DFT results

DFT (PBEsol) predicts that cubic AlB<sub>3</sub>As<sub>4</sub> (space group P-43m, cubic) has a longitudinal speed of sound in a polycrystal of 6.905 km/s, a transverse speed of sound in a polycrystal of 4.201 km/s and an elastic Debye temperature of 549.5 K.
DFT-LDA gives hexagonal BeTaSi (space group P6<sub>3</sub>/mmc, hexagonal) (using the BeHfSi cell parameters) a theoretical band gap of 0.0 eV.
DFT (PBEsol) gives tetragonal Ta<sub>3</sub>Ru<sub>2</sub>Al (space group P4/mmm, tetragonal) an elastic constant C33 of 262.6 GPa, an elastic constant C44 of 85.54 GPa, a Drude plasma energy (mean over directions) of 3.987 eV, a Drude plasma energy (in the basal plane) of 4.620 eV, a Drude plasma energy (along c) of 2.234 eV and a resistivity times mean free path, ρλ (mean over directions) of 12.70 10⁻¹⁶ Ω m².
DFT (PBEsol) predicts that Ag (space group Fm-3m) (-3% biaxial strain in the (001) plane, other dimensions held) has a resistivity from phonons at 300 K (in the basal plane) of 1.340 μΩ cm, a resistivity from phonons at 300 K (along c) of 1.342 μΩ cm, an electron-phonon coupling constant λ of 0.102 and an electrons' mean free path at 300 K of 62.26 nm. As measured, unstrained Ag (Fm-3m) has a resistivity of 1.6 μΩ cm (300 K) and an electron–phonon coupling constant of 0.1 (point-contact (transport-like) lambda, free-electron model, point-contact spectroscopy). As measured, unstrained Ag (fcc, Fm-3m) has a resistivity of 1.62 μΩ cm (293 K).
DFT (PBEsol) predicts that hexagonal Zr<sub>2</sub>RuSi (space group P6<sub>3</sub>/mmc, hexagonal) has a density of states within about 0.2 eV of the Fermi level of 0.760 states/eV per atom, an elastic constant C11 of 132.0 GPa, an elastic constant C12 of 136.3 GPa, an elastic constant C13 of 124.5 GPa, an elastic constant C33 of 209.4 GPa and an elastic constant C44 of 68.06 GPa.
HSE06 hybrid DFT gives tetragonal lead titanium oxide (space group P4mm, tetragonal) ((001) plane strained biaxially by -1%) a theoretical band gap of 3.0 eV.
PBEsol+D3(BJ) gives half-Heusler LiAlSi an energy of formation of -0.2 eV per atom.
DFT (PBEsol) gives Ti<sub>2</sub>GaC MAX phase (remark: doubtful) a resistivity from phonons at 300 K (in the basal plane) of 10.02 μΩ cm, a resistivity from phonons at 300 K (along c) of 44.15 μΩ cm, an electron-phonon coupling constant λ of 0.174 and an electrons' mean free path at 300 K of 12.71 nm.
HSE06@PBE predicts that tetragonal Li<sub>2</sub>HCl (space group P4/mmm, tetragonal) has a theoretical band gap of 4.9 eV.
DFT (PBEsol) predicts that tetragonal Ti<sub>2</sub>Pt<sub>2</sub>GeSi (space group P-4m2, tetragonal) (shear strain of +4.5% between the [001] and [110] directions) has a theoretical band gap of 0.7 eV.
DFT-LDA predicts that tetragonal HfZrGeSi (space group P4/mmm, tetragonal) has a volume of 19 Å³ per atom.
DFT (PBEsol) predicts that sylvite (potassium chloride) (external pressure of 8 GPa) (remark: doubtful) has a mean linear thermal expansion coefficient at 300 K of 11.21 10⁻⁶/K and a mean Grüneisen parameter at 300 K of 1.114. Experimentally, KCl (Fm-3m) at ambient pressure has a Grüneisen parameter of 1.54 (298 K, from expansion). Experimentally, KCl (sylvite, Fm-3m) at ambient pressure has a linear thermal expansion coefficient of 36 10⁻⁶/K.
PET-OMAD-S (machine-learned potential) gives Nb2Fe2SbAs (space group P-4m2) a volume of 16 Å³ per atom.
optB88-vdW gives tetragonal BaZn<sub>2</sub>Si<sub>2</sub> (space group I4/mmm, tetragonal) a theoretical band gap of 0.0 eV.
PET-OMat-S (machine-learned potential) gives zinc-blende ZnS ([001] axis strained uniaxially by -1.5%) a volume of 20 Å³ per atom. As measured, unstrained ZnS (F-43m) has a volume of 19.09 Å³/atom (diffraction).
DFT (PBEsol) predicts that trigonal InAl<sub>2</sub>N<sub>3</sub> (space group P3m1, trigonal) ((0001) plane strained biaxially by -3%) has a bulk modulus of 206 GPa.
PBE0 predicts that rhombohedral NaNCS (space group R3m, rhombohedral) has a theoretical smallest direct gap of 6.162 eV.
SevenNet-0 (machine-learned potential) predicts that HfWC (space group P3m1) (remark: without LO-TO splitting) has a top optical phonon of 528 cm⁻¹.
PBEsol on HSE06 bands+SOC predicts that wurtzite boron nitride (external pressure of 2.5 GPa) has an electron mobility at 300 K (mean over directions) of 2642 cm²/(V s), an electron mobility at 300 K (in the basal plane) of 2411 cm²/(V s), an electron mobility at 300 K (along c) of 3105 cm²/(V s), a hole mobility at 300 K (mean over directions) of 508.8 cm²/(V s), a hole mobility at 300 K (in the basal plane) of 572.2 cm²/(V s) and a hole mobility at 300 K (along c) of 381.8 cm²/(V s). As measured, BN (cubic, F-43m) has a hole mobility of 500 cm²/(V s) (5e+18 carriers per cm³, Hall mobility, p-type) and a hole mobility of 500 cm²/(V s) (300 K, p-type, acceptor concentration 5e18 cm-3). As measured, BN (cubic, F-43m) at ambient pressure has an electron mobility of 200 cm²/(V s) (300 K). As measured, BN (zincblende, F-43m) has an electron mobility of 200 cm²/(V s) (n-type, highest achieved, donor density 6e16 cm-3).
r2SCAN meta-GGA predicts that tetragonal Al<sub>2</sub>PAs (space group P-4m2, tetragonal) has a hole mass (harmonic mean over directions) of 0.312 m_e.
DFT (PBEsol) gives CaGe2 (space group R-3m) (on the lattice of CaSi2) a density of states within about 0.2 eV of the Fermi level of 0.214 states/eV per atom, a mean Fermi velocity of 4.511 10⁵ m/s, a Drude plasma energy (mean over directions) of 2.444 eV, a Drude plasma energy (along c) of 3.048 eV, a resistivity times mean free path, ρλ (mean over directions) of 44.75 10⁻¹⁶ Ω m² and a resistivity times mean free path, ρλ (in the basal plane) of 54.44 10⁻¹⁶ Ω m².
PBEsol on HSE06 bands+SOC gives rock-salt strontium selenide (space group Fm-3m, cubic) (external pressure of 2 GPa) an electron mobility at 300 K (mean over directions) of 62.03 cm²/(V s) and a hole mobility at 300 K (mean over directions) of 34.04 cm²/(V s).
DFT (PBEsol) gives rock-salt ScAs (space group Fm-3m) (-2% biaxial strain in the (001) plane) a resistivity from phonons at 300 K (in the basal plane) of 11.99 μΩ cm, a resistivity from phonons at 300 K (along c) of 14.11 μΩ cm, an electron-phonon coupling constant λ of 0.118 and an electrons' mean free path at 300 K of 29.09 nm. Experimentally, unstrained ScAs (Fm-3m) has a resistivity of 219 μΩ cm (powder, 300 K, four-lead).
DFT (PBEsol) gives Ca3BN3 (space group P4/mmm) a lattice constant a of 3.519 Å, a lattice constant c of 8.060 Å, a density of 2.879 g/cm³, a mean distance to the nearest neighbour of 1.893 Å, a shortest distance from N to its first shell of neighbours of 1.353 Å and a longest distance from N to its first shell of neighbours of 2.488 Å. Measurements on it find a = 3.549, c = 8.214 Å (diffraction).